Calculated properties

DFT-PBEsol predicts that ScCd2 (P6/mmm) (on the lattice of ScZn2) (remark: without LO-TO splitting) has an ω_max(Γ) of 289 cm-1. DFT-PBEsol gives InGa6P7 (R3m) (-2% biaxial strain in the (0001) plane) (remark: without LO-TO splitting) an ω_max(Γ) of 395 cm-1. DFT-PBEsol gives Ge2SnTe2Ti (P4mm) (remark: without LO-TO splitting) an ω_max(Γ) of 215 cm-1. DFT (r2SCAN) gives AgSn2 (Fm-3m) (-1.6% biaxial strain parallel to (111)) (remark: without LO-TO splitting) an ω_max(Γ) of 120 cm-1. DFT-PBEsol predicts that Rh3Y2Zr (P-3m1) (remark: without LO-TO splitting) has an ω_max(Γ) of 190 cm-1. DFT-PBEsol gives AgIn2Sn2 (P-3m1) (remark: without LO-TO splitting) an ω_max(Γ) of 136 cm-1. DFT-PBEsol predicts that CoIr4 (R-3m) (remark: without LO-TO splitting) has an ω_max(Γ) of 275 cm-1. DFT-PBEsol gives LaInO3 (P63/mmc) (remark: without LO-TO splitting) an ω_max(Γ) of 618 cm-1. PET-MAD-S 1.6 (machine-learned potential) predicts that AgCl6Cs2Rh (Fm-3m) (remark: without LO-TO splitting) has an ω_max(Γ) of 292 cm-1. DFT (r2SCAN) predicts that BaMn2Sn2 (I4/mmm) (+1.5% shear, axes [100] and [001]) (remark: without LO-TO splitting) has an ω_max(Γ) of 189 cm-1. DFT (r2SCAN) predicts that tantalum monosulfide (TaS) (P-6m2) (remark: without LO-TO splitting) has an ω_max(Γ) of 346 cm-1. DFT-PBEsol gives CdMgSe5Zn3 (R3m) (remark: without LO-TO splitting) an ω_max(Γ) of 317 cm-1. hybrid DFT (HSE06) predicts that Ca2CuGe2Ni (P-4m2) (remark: without LO-TO splitting) has an ω_max(Γ) of 222 cm-1. DFT (LDA) predicts that MoPt2W (Pmmm) (remark: without LO-TO splitting) has an ω_max(Γ) of 204 cm-1. DFT (r2SCAN) gives AgBaPdSr (Amm2) (+2% biaxial strain parallel to (001)) (remark: without LO-TO splitting) an ω_max(Γ) of 123 cm-1. MACE-MPA-0+D3(BJ) (machine-learned potential) gives GaInTe3 (P2_1/m) (remark: without LO-TO splitting) an ω_max(Γ) of 214 cm-1. DFT (r2SCAN) predicts that SrNiZn2 (R3m) (on the lattice of SrNiCu2) (remark: without LO-TO splitting) has an ω_max(Γ) of 262 cm-1. DFT (r2SCAN) predicts that Bi2NaO6Ta (R3) (+1.5% biaxial strain parallel to (10-10)) (remark: without LO-TO splitting) has an ω_max(Γ) of 730 cm-1. DFT (r2SCAN) gives Ba3SiSe5 (I4/mcm) (remark: without LO-TO splitting) an ω_max(Γ) of 440 cm-1. MACE-MPA-0 (machine-learned potential) predicts that As2Ni2Sr (I4/mmm) (remark: without LO-TO splitting) has an ω_max(Γ) of 193 cm-1. As measured, ZnO (P63mc) has a highest zone-centre phonon of 552 cm⁻¹ (the silent B1 mode, at 10 K, by inelastic neutron scattering, on a single crystal). PET-OMat-S (machine-learned potential) predicts that wurtzite ZnO (P63mc) (+1.5% shear strain between [1-100] and [11-20]) (remark: without LO-TO splitting) has an ω_max(Γ) of 513 cm-1. hybrid DFT (HSE06) gives CoCuTiW (Pmmm) (uniaxial [001] strain of +2%, laterally clamped) (remark: without LO-TO splitting) an ω_max(Γ) of 334 cm-1. DFT (r2SCAN) gives Ga4AsPSb2 (I-4) (+1.5% uniaxial strain along [100]) (remark: without LO-TO splitting) an ω_max(Γ) of 338 cm-1. r2SCAN+rVV10 predicts that Hf3Sn2SSe9 (P3m1) (remark: without LO-TO splitting) has an ω_max(Γ) of 300 cm-1.